Simulation summary

At the r2SCAN+D3 level, K2AgVS4 [#70] shows a lattice constant a of 5.764 Å, a lattice constant b of 12.790 Å and a lattice constant c of 21.884 Å. Experiment gives it a = 5.807, b = 12.939, c = 22.296 Å (diffraction, on the paper's own axes).